DFT-HSE06 run on Co4NiPtGa6 [I4/mmm] finished: density of states within about 0.4 eV of the Fermi energy = 0.214 states/eV per atom, ω_max(Γ) of the simulation cell = 291.2 cm⁻¹
DFT-r2SCAN run on YAu2Al [Fm-3m], cell parameters taken from YAu2In finished: density of states within about 0.2 eV of the Fermi energy = 0.425 states/eV per atom, Fermi velocity averaged over the Fermi surface = 8.236 10⁵ m/s
r2SCAN+rVV10 run on güggenite (MgCu2O3) finished: volume = 9.8 Å3/atom; vs experimental value: volume 9.94 Å³/atom (diffraction)
rVV10 run on alpha-MoO3 [Pnma] finished: computed bandgap = 1.85 eV; vs experimental value: optical gap 3.05 eV (approximate)
DFT-HSE06 run on Ag4CaBi2 [R-3m] finished: density of states within about 0.2 eV of the Fermi energy = 0.128 states/eV per atom
r2SCAN+D3(BJ)-ATM+SOC run on AgAuCl4 [C2/c] finished: E_f = -0.58 eV/atom
DFT-r2SCAN run on HfScZn2 [Fm-3m] finished: resistivity ρ at 300 K = 34.9 uOhm cm
PET-OMAD-S (machine-learned potential) run on ZrRh2Pd [P4/mmm] finished: second-order elastic constant C44 = 121.8 GPa, isotropic Poisson ratio (VRH) = 0.291, polycrystalline P-wave velocity = 5.480 km s⁻¹, speed of sound (shear waves, polycrystal) = 2.976 km s⁻¹, Debye temperature ΘD from the average sound velocity = 400.3 K
DFT-PBEsol run on ordered Cd0.8Hg0.2S0.8Te0.2 [Imm2], (001) plane strained biaxially by +2% finished: lowest zone-center optical phonon frequency (negative if imaginary) = 28.89 cm⁻¹
PBEsol+DMFT run on Ni3Pd [Pm-3m], on the lattice of Ni3Fe finished: largest persistent d-electron local moment in the paramagnet = 0.367 Bohr magnetons, largest instantaneous d-shell magnetic moment = 1.037 Bohr magnetons, quasiparticle mass enhancement = 2.292
PET-OMAD-S (machine-learned potential) run on Ca3HfZr2Bi6 [C2/m] finished: volume = 28.9 Å3/atom
DFT-PBEsol run on ordered Sn0.5Si0.5S2 [I-4] (remark: without LO-TO splitting) finished: highest optical phonon frequency at Γ = 524 cm⁻¹
DFT-HSE06 run on Ba2ZnAl [R3m] (remark: without LO-TO splitting) finished: highest optical phonon frequency at Γ = 187 cm⁻¹
DFT-PBEsol run on LiIr2 [Fd-3m] finished: ρ_calc = 13.76 g/cm3, ⟨dNN⟩ = 2.703 angstrom, lattice parameter a = 7.230 angstrom, mean bond length between the Li site and its 16 nearest neighbours = 3.031 angstrom
LDA (VWN) run on WMoSn [I4/mmm], pressurized to 1.5 GPa finished: computed bandgap = 0.00 eV
DFT-r2SCAN run on TiCu2 [Fd-3m] finished: E_f = -0.09 eV/atom
mTASK run on A15 V3Ir finished: density of states within about 0.2 eV of the Fermi energy = 0.398 states/eV per atom
DFT-HSE06 run on Rb2AuH5 [I4mm], (001) plane strained biaxially by +1.2% finished: lowest zone-center optical phonon frequency (negative if imaginary) = 59.16 cm⁻¹
rVV10 run on 3R-NbS2, sheared by +0.75% between the [11-20] and [1-100] axes finished: lowest zone-center optical phonon frequency (negative if imaginary) = 202.2 cm⁻¹
rigid-ion Morse (force field) run on BaCa2O3 [Immm] finished: bulk modulus = 86 GPa
DFT-PBEsol run on Y3GaO6 [Cmc21], pressurized to 4 GPa finished: computed bandgap = 3.82 eV; vs experimental value: Y3GaO6 (Cmc21) at ambient pressure: band gap 5.49 eV (powder, UV-visible absorption)
GLLB-SC run on BaSn2Te3 [P-3m1] finished: directionally averaged hole effective mass (harmonic mean) = 0.239 mₑ
DFT-HSE06 run on Cu2HgGeS2Te2 [Fmm2], (010) plane strained biaxially by -0.8% (remark: doubtful) finished: computed Eg (direct) = 0.635 eV
DFT (LDA) run on TaVW2 [Imm2], cell parameters taken from TaNbW2 finished: density of states within about 0.2 eV of the Fermi energy = 0.856 states/eV per atom, Fermi velocity averaged over the Fermi surface = 4.472 10⁵ m/s